{"compound": "ordered Ta₀.₅Nb₀.₅WSe₃S", "space_group": "Pm, monoclinic", "method": "r2SCAN+D3(BJ)", "mean bond length at the Se site for 3-fold coordination [angstrom]": 2.563, "mean bond length at the S site for 3-fold coordination [angstrom]": 2.432}
{"compound": "Mg7ZnS8", "space_group": "Cmmm", "method": "DFT-r2SCAN", "calculated widest gap in the density of states around E_F [eV]": 2.436, "calculated HOMO-LUMO gap [eV]": 2.436}
{"compound": "tin platinum sulfide (SnPtS₄)", "space_group": "P2/m, monoclinic", "system": "2D slab, 4 layers", "method": "HSE06@PBE", "valence band maximum below the vacuum level [eV]": 6.39}
{"compound": "CrAsBr", "space_group": "P3m1, trigonal", "system": "2D slab, 1 layer", "method": "rev-vdW-DF2", "cleavage energy [J/m^2]": 0.37}
{"compound": "indium aluminum gallium nitride (In₃AlGa₂N₆)", "space_group": "Cm, monoclinic", "method": "DFT-PBEsol", "hole eff. mass (directional harmonic avg.) [m0]": 0.191, "modulus of rigidity (Hill average) [GPa]": 71.40, "E_Hill [GPa]": 186.0, "maximum phonon frequency at Γ (simulation cell) [cm-1]": 691.1, "formation energy referenced to the R3m phases of InGaN₂ and InAlN₂ [meV per atom]": -0.248}
{"compound": "lithium chromium oxide (Li₂CrO₄)", "space_group": "Cmcm, orthorhombic", "system": "neutral vacant O site (2-fold site), 28-atom cell", "method": "PBE0", "remark": "doubtful", "calculated widest gap in the density of states around E_F [eV]": 1.838}
{"compound": "ordered PbZr₀.₅Ti₀.₅O₂S", "space_group": "I4mm, tetragonal", "system": "N substituting for S (next to 1 Zr), 1 in 6", "method": "DFT (LDA)", "ΔE_sub [eV]": 2.49}
{"compound": "strontium palladium germanide (SrPd₂Ge₂)", "space_group": "I4/mmm, tetragonal", "system": "Pt substituting for Pd, 1 in 10", "method": "DFT-PBEsol", "density of states within about 0.4 eV of the Fermi energy [states/eV per atom]": 0.540}
{"compound": "Si₂N₂O", "space_group": "Cmc2₁, orthorhombic", "system": "(010)-oriented surface, 11.0 Å film", "method": "PBE0@PBE", "calculated smallest direct gap [eV]": 5.501}
{"compound": "PbAl2S4", "space_group": "Cccm", "system": "neutral F interstitial, 28-atom cell", "method": "DFT-PBEsol", "maximum change in position of a host atom [angstrom]": 0.650}
{"compound": "ordered GeS₀.₅Se₀.₂₅Te₀.₂₅", "space_group": "Pm, monoclinic", "method": "DFT (LDA)", "calculated widest gap in the density of states around E_F [eV]": 0.361, "calculated HOMO-LUMO gap [eV]": 0.361}
{"compound": "ordered Zr₀.₅Ti₀.₅N", "space_group": "P4/mmm, tetragonal", "system": "(110)-oriented surface, 4.4 Å film", "method": "DFT-r2SCAN", "vacuum work function [eV]": 2.43}
{"compound": "platinum palladium silicide (PtPdSi₂)", "space_group": "Pmn2₁, orthorhombic", "method": "DFT-PBEsol", "remark": "without LO-TO splitting", "highest optical phonon frequency at Γ [cm-1]": 401}
{"compound": "γ-TaNO", "method": "MACE-MPA-0 (machine-learned potential)", "volume [Å³/atom]": 13.9, "measured": "volume 13.51 Å³/atom (diffraction)"}
{"compound": "ordered PtSSe₀.₅Te₀.₅", "space_group": "Pm, monoclinic", "system": "As substituting for Te, 1 in 4", "method": "PBE+D3(BJ)", "density of states within about 0.4 eV of the Fermi energy [states/eV per atom]": 0.254}
{"compound": "FeB-type TiSi", "space_group": "Pnma, orthorhombic", "system": "(001)-oriented surface, 5.0 Å film", "method": "DFT-r2SCAN", "density of states within about 0.2 eV of the Fermi energy [states/eV per atom]": 1.108}
{"compound": "Zr₄CAs₄", "space_group": "I4/mmm, tetragonal", "system": "(100)-oriented surface, 9.3 Å film", "method": "DFT-PBE", "remark": "doubtful: it includes the strain energy of another functional's geometry", "E_surf [J/m^2]": 0.51}
{"compound": "ZrSiN₂O", "space_group": "Cc, monoclinic", "method": "MACE-MPA-0 (machine-learned potential)", "bulk elastic modulus [GPa]": 121}
{"compound": "scheelite-type ZnCaF₄", "method": "DFT-PBEsol", "calculated bandgap [eV]": 5.20}
{"compound": "pyrite-type NiS2", "space_group": "Pa-3", "system": "(001) surface, 5.5 Å film", "method": "DFT-PBEsol", "E_surf [J/m^2]": 0.36}
{"compound": "LiScTe4", "space_group": "P21/c", "method": "PET-OMAD-S (machine-learned potential)", "modulus of rigidity (Hill average) [GPa]": 16.67, "E_Hill [GPa]": 42.77, "ν (Hill average)": 0.283, "v_L (polycrystal) [km/s]": 3.145, "polycrystalline transverse sound velocity [km/s]": 1.730, "elastic Debye temperature θ_D [K]": 189.2}
{"compound": "marcasite-type OsSb₂", "system": "(100)-oriented surface, 14.9 Å film", "method": "DFT-r2SCAN", "nearest-neighbor distance averaged over all atoms [angstrom]": 2.606, "distance between the top and bottom atomic planes of the slab [angstrom]": 14.20, "smallest interatomic separation [angstrom]": 2.554}
{"compound": "lanthanum neodymium oxide (LaNdO₃)", "space_group": "P3m1, trigonal", "system": "(11-20)-oriented surface, 3.8 Å film", "method": "DFT (LDA)", "largest local spin magnetic moment μ_spin [μB]": 2.822}
{"compound": "ordered Hf₀.₅Zr₀.₅S₂", "system": "Ta substituting for Hf in a sheet, 25% Ta", "method": "DFT-PBE", "calculated widest gap in the density of states around E_F [eV]": 0.913, "calculated HOMO-LUMO gap [eV]": 0.000}
{"compound": "MoReNi4", "space_group": "C2/m", "system": "(100) surface, 7.6 Å film", "method": "DFT-PBEsol", "vacuum work function [eV]": 4.72}
{"compound": "ordered Zr₀.₂₅Hf₀.₅Ti₀.₂₅O₂", "space_group": "C222, orthorhombic", "method": "MACE-MPA-0 (machine-learned potential)", "formation energy referenced to the C222 phases of ZrTi₃O₈ and ZrHf₃O₈ [meV per atom]": 4.725}
{"compound": "tungsten titanium oxide (WTiO₄)", "space_group": "Imm2, orthorhombic", "system": "(100)-oriented surface, 8.0 Å film", "method": "DFT-PBEsol", "valence band maximum below the vacuum level [eV]": 3.53}
{"compound": "ordered In₀.₅Ga₀.₅Te", "space_group": "P6₃mc, hexagonal", "system": "2D slab, 2 layers", "method": "DFT (LDA)", "remark": "doubtful", "valence band maximum below the vacuum level [eV]": 5.10}
{"compound": "sodium antimonide (NaSb)", "space_group": "P2₁/c, monoclinic", "method": "DFT-PBE", "formation enthalpy [eV atom⁻¹]": -0.33, "measured": "formation enthalpy -66.2 kJ/mol (at 298 K)"}
{"compound": "B11 TiAg", "space_group": "P4/nmm", "system": "(100) surface, 4.3 Å film", "method": "DFT-PBEsol", "density of states within about 0.2 eV of the Fermi energy [states/eV per atom]": 1.394}
{"compound": "tungsten molybdenum germanide (W₂MoGe₆)", "space_group": "C222, orthorhombic", "method": "DFT-PBEsol", "volume [Å³/atom]": 15.0}
{"compound": "ReMoS₃Te", "space_group": "P3m1, trigonal", "system": "neutral Te interstitial, 24-atom cell, from the pure elements", "method": "PBE+D3(BJ)", "ΔE_f [eV]": 3.20}